Computed values

According to r2SCAN, Ga₂MgGeN₄ (I-42m, #121) has a D_calc of 5.250 g cm⁻³, an average nearest-neighbor distance ⟨d_NN⟩ of 1.915 Å, a unit cell dimension a of 4.578 Å, a lattice parameter c of 8.827 Å and an average distance from the Ga site to its 4 nearest neighbors of 1.959 Å.

At the rVV10 level, Zr6IrPd (I4/mmm) shows a theoretical band gap of 0.0 eV.

According to SevenNet-l3i5+D3(BJ) (machine-learned potential), InCd₂AgS₄ (I-42m, #121) (at 1.5 GPa) (remark: without LO-TO splitting) has a highest phonon wavenumber at q = 0 (without LO–TO splitting) of 314 1/cm.

At the vdW-DF-cx level, SrS (P6₃/mmc, #194) shows a theoretical direct gap E_g,dir of 2.707 eV. When SrS (phase not stated) is measured, the smallest direct gap is 4.83 eV (2 K, at X).

According to PBEsol, Na2SnGeBr6 (R3) has a softest optical mode frequency at q = 0 (negative if unstable) of 37.92 1/cm.

According to B3LYP, V₂ZnO₆ (C2, #5) (biaxially strained by +1.5% in the (100) plane) has a theoretical direct gap E_g,dir of 4.439 eV. In the lab, unstrained V2ZnO6 (C2/m) shows a smallest direct gap of 2.6 eV (powder, diffuse reflectance).

According to MACE-MPA-0 (machine-learned potential), AuBa₂N (R-3m, #166) has a C44 of 19.11 GPa, a Poisson's ratio (Voigt–Reuss–Hill average) of 0.314, a longitudinal sound velocity v_l (polycrystalline) of 2.861 km s⁻¹, a S-wave velocity of the polycrystalline material of 1.491 km s⁻¹ and a Debye temperature derived from elastic moduli of 161.6 K.

At the r2SCAN level, TaVNi6 (Cmmm) shows an electronic DOS in a window of about ±0.4 eV centered on the Fermi energy of 0.620 states/eV per atom, a highest Gamma-point phonon wavenumber of the calculated cell of 284.2 1/cm and a TaNi₃–VNi₃ mixing energy (I4/mmm endmembers as reference) of 12.82 meV atom⁻¹.

At the r2SCAN+D3(BJ) level, Al₂GaInO₆ (R3m, #160) shows a softest optical mode frequency at q = 0 (negative if unstable) of 101.1 1/cm, a one-third of the trace of the high-frequency dielectric tensor of 3.572, a long-wavelength refractive index n_∞ averaged over polarisation directions of 1.890 and a birefringence n_∥ − n_⊥ relative to the optic axis of -0.039.

At the PET-OMat-S (machine-learned potential) level, Mg2CoZn2Cu (C2/m) shows an arithmetic mean of the Voigt and Reuss shear moduli of 44.22 GPa, a Hill-averaged Young's modulus of 113.2 GPa, a highest Gamma-point phonon wavenumber of the calculated cell of 302.6 1/cm, a Mg₂CoZn₃–Mg₂CoCu₃ mixing energy (R-3m endmembers as reference) of -19.59 meV atom⁻¹, a Poisson's ratio (Voigt–Reuss–Hill average) of 0.280 and a longitudinal sound velocity v_l (polycrystalline) of 5.078 km s⁻¹.

At the r2SCAN level, PtAu (P4/mmm) (1 + 1 superlattice) shows an electronic DOS in a window of about ±0.4 eV centered on the Fermi energy of 0.892 states/eV per atom, a direction-averaged Drude plasma frequency of 7.071 eV, a basal-plane Drude plasma energy ħω_p of 7.288 eV, a c-axis Drude plasma frequency of 6.617 eV, a direction-averaged ρλ of 8.002 10⁻¹⁶ Ω m² and a basal-plane resistivity scaling figure of merit (ρ_0λ) of 7.340 10⁻¹⁶ Ω m².

According to PBEsol+DMFT, Pd₃Sc₂Mg (P4/mmm, #123) (uniaxial [110] strain of +2.4%) has a largest paramagnetic-state d-shell local moment at long times of 0.011 μB, a max. instantaneous d moment of 0.734 μB and a ratio of the quasiparticle effective mass to the band mass of 1.005.

At the r2SCAN+SOC level, MoPt (Pmma) (-0.8% biaxial strain in the (010) plane) shows an electronic DOS in a window of about ±0.2 eV centered on the Fermi energy of 0.685 states/eV per atom, a ⟨v_F⟩ of 3.686 10⁵ m/s, a strain energy per atom of 3.919 meV atom⁻¹ and an average in-plane normal stress (+ tensile, − compressive) of -5.073 GPa.

At the HSE06+D3(BJ) level, Sc₂ZnGeO₆ (P-3m1, #164) (remark: doubtful: it includes the strain energy of another functional's geometry) shows an E_f of -2.3 eV/atom.

According to r2SCAN+rVV10, PtSn₂Mo₂S₁₀ (P-3m1, #164) has an E_f of -0.6 eV/atom.

According to PBEsol, Y4Ge2N (I4/mmm) has a bulk modulus B of 89 GPa.